Comparing methods with experiment: lattice constant a

Y2Ru2O7 (Fd-3m): calculated: DFT (r2SCAN) 10.16 Å; DFT (PBEsol) 10.07 Å; DFT (LDA) 9.982 Å | lab: 10.143 Å (X-ray powder diffraction); 10.143 Å (pyrochlore, neutron powder diffraction)
rock-salt PbTe (Fm-3m): calculated: DFT (PBE) 6.567 Å; hybrid DFT (HSE06) 6.517 Å; DFT (PBEsol) 6.442 Å; PBE0 6.515 Å; DFT (LDA) 6.38 Å | lab: 6.461 Å (rock-salt, single crystal, stoichiometric); 6.462 Å (cubic, 299 K); 6.442 Å (rocksalt, single crystal, 150 K, single-crystal x-ray diffraction); 6.44 Å (rocksalt, single crystal, 125 K, single-crystal x-ray diffraction)
LaPtBN (P4/nmm): calculated: DFT (r2SCAN) 3.838 Å | lab: 3.824 Å
KTlO2 (R-3m): calculated: hybrid DFT (HSE06) 3.434 Å; DFT (PBEsol) 3.445 Å; DFT (r2SCAN) 3.449 Å; DFT (PBE) 3.506 Å | lab: 3.43 Å (α-NaFeO2 type); 3.427 Å (CsCl2I type)
CsCl-type DyCd: calculated: DFT (PBEsol) 3.719 Å | lab: 3.716 Å (CsCl type, 298 K)
MnSb2O6 (P321): calculated: PBE+U 8.948 Å | lab: 8.801 Å (chiral trigonal, 300 K, powder diffraction); 8.803 Å (trigonal chiral layered, powder, hexagonal setting, X-ray diffraction); 8.802 Å (diffraction); 8.806 Å (diffraction)
21R-ZnS (R3m): calculated: DFT (PBE) 3.848 Å | lab: 3.82 Å (21R, hexagonal axes)
Ba4CoRe2O12 (R-3m): calculated: PBE+U 5.758 Å | lab: 5.725 Å (295 K, powder X-ray diffraction)
YbPd2Si2 (I4/mmm): calculated: DFT (r2SCAN) 4.134 Å | lab: 4.099 Å (ThCr2Si2 type); 4.093 Å (tetragonal ThCr2Si2-type, ceramic)
LuCr6Ge6 (P6/mmm): calculated: DFT (PBE) 5.086 Å | lab: 5.151 Å (single crystal, 295 K, single-crystal X-ray diffraction)
LaRu4Cu3O12 (Im-3): calculated: DFT (r2SCAN) 7.451 Å | lab: 7.475 Å (175 K, neutron powder diffraction); 7.478 Å (295 K, powder X-ray diffraction)
HfSn2 (P6222): calculated: DFT (PBE) 5.533 Å; DFT (PBEsol) 5.467 Å; DFT (r2SCAN) 5.511 Å | lab: 5.487 Å; 5.482 Å (powder); 5.47 Å (powder X-ray diffraction)